Computed values

Experiment gives SrSnO3 (Pnma) an optical gap of 4.1 eV (roughly, an indirect gap, at an unstated temperature). Calculations on cubic SrSnO3 (Pm-3m) with GW (G0W0 from PBE) yield a calculated band gap Eg of 2.34 eV.
With HSE06@PBE, we obtain for ZnCdW2O8 (P2) a calculated band gap Eg of 4.73 eV.
Calculations on an ultrathin sheet of BN (uniaxial strain of +2.4% parallel to the shortest primitive vector) with PBEsol (remark: doubtful: it includes the strain energy of another functional's geometry) yield a ΔE vs. the undeformed cell of 16.31 meV atom⁻¹.
In experiments on GaCuCl4 (P-42c) at ambient pressure, the volume is 24.90 Å³/atom (288 K, diffraction). Calculations on GaCuCl4 (Cmmm) (under 6 GPa) with CHGNet 0.3.0 (machine-learned potential) yield an atomic volume of 19.1 Å³/atom.
Calculations on Sr2H3I (P-3m1) (+2% strain along [1-100], no Poisson relaxation) with PBE yield a mean distance to the closest neighbouring atom of 2.678 Å, a smallest first-neighbour distance of strontium of 2.469 Å and a longest Sr bond length in the first coordination shell of 2.507 Å.
As measured, unstrained WSe2 (P63/mmc) has a volume of 20.26 Å³/atom (diffraction). Calculations on 2H-WSe2 (P63/mmc) (-3% uniaxial strain along [0001]) with PBE+D3(BJ) yield an atomic volume of 19.4 Å³/atom.
Calculations on SnGeSi2O8 (C2) with r2SCAN yield a calculated band gap Eg of 4.11 eV.
Calculations on Ir3RuO8 (Cmmm) with PET-OMat-S (machine-learned potential) (remark: without LO-TO splitting) yield a highest optical phonon frequency at Γ of 729 cm⁻¹.
Calculations on TiYSO6 (P312) with MACE-MPA-0 (machine-learned potential) yield a C44 of 61.59 GPa.
With PBEsol, we obtain for Ag3Au (Pmmn) (ε_[010] = -2.4%, uniaxial) a longest Ag bond length in the first coordination shell of 2.912 Å and an average strain perpendicular to the loading direction of 0.863 %.
In the lab, AlYO3 (P63/mmc) shows a volume of 12.34 Å³/atom (diffraction). Calculations on AlYO3 (R32) with PBE yield an atomic volume of 11.7 Å³/atom.
Calculations on high quartz (SiO2) (+2.4% equibiaxial strain in (0001), other strain components zero) with Tersoff (force field) yield a ΔE vs. the undeformed cell of 11.67 meV atom⁻¹ and an average of the two in-plane principal stresses (tension taken as positive) of 5.261 GPa.
With MACE-MPA-0 (machine-learned potential), we obtain for Ag3Li2 (I4/mmm) a C11 of 42.00 GPa, a C12 of 43.76 GPa, a C13 of 41.98 GPa, a C33 of 63.67 GPa and a C44 of 32.95 GPa.
Calculations on CdLi3 (Fm-3m) with PBE (remark: without LO-TO splitting) yield a highest optical phonon frequency at Γ of 342 cm⁻¹.
Experiment gives NiSO4 (Cmcm) a formation enthalpy of -213 kcal/mol (298 K, dissociation pressure). With PBE+U, we obtain for NiSO4 (Cmcm) a heat of formation of -1.72 eV/atom.
With PBEsol, we obtain for Al2RhRu (P4/mmm) a C13 of 140.8 GPa, a C33 of 371.7 GPa, a C44 of 124.0 GPa, a VRH Poisson's ratio of 0.266, a longitudinal wave speed cL in a polycrystal of 6.806 km/s and a transverse elastic wave velocity in the polycrystal of 3.845 km/s.
With MACE-MPA-0 (machine-learned potential), we obtain for CuSn4 (Ccce) (-1.5% biaxial strain in the (010) plane) an atomic volume of 24.3 Å³/atom.
Calculations on BAl3As4 (Pm) with MACE-MPA-0+D3(BJ) (machine-learned potential) yield an atomic volume of 20.5 Å³/atom.
Calculations on AlInO3 (R3c) with PBE yield a crystallographic density Dx of 5.981 g/cc, a mean distance to the closest neighbouring atom of 1.950 Å, an a of 5.197 Å, a length of lattice vector c of 13.52 Å and a mean distance between the aluminum site and the 6 closest atoms of 1.960 Å.
Calculations on Ni2CoFe2 (R-3m) with PBEsol yield a magnetic moment of 1.54 μB/atom.
Calculations on Pd2Pt (Cmmm) with r2SCAN+SOC (remark: doubtful) yield a DOS near EF (about ±0.4 eV) of 1.440 states/eV per atom.
Calculations on Ba2ScNbO6 (P4/mmm) with PBE yield a crystallographic density Dx of 5.888 g/cc, a mean distance to the closest neighbouring atom of 2.187 Å, an a of 4.140 Å, a length of lattice vector c of 8.368 Å and a mean distance between the scandium site and the 6 closest atoms of 2.124 Å.
Calculations on MgCoNi2C (P4/mmm) (+3% shear strain between [100] and [001]) with PBEsol yield a total density of states (TDOS) at EF of 0.700 states/eV per atom, a ΔE vs. the undeformed cell of 2.538 meV atom⁻¹ and a shearing stress (τ) of 2.471 GPa.
With PET-OMAD-S (machine-learned potential), we obtain for Ta2W2Ge3Si5 (Pm) (+3.6% uniaxial strain along [001]) an atomic volume of 14.8 Å³/atom.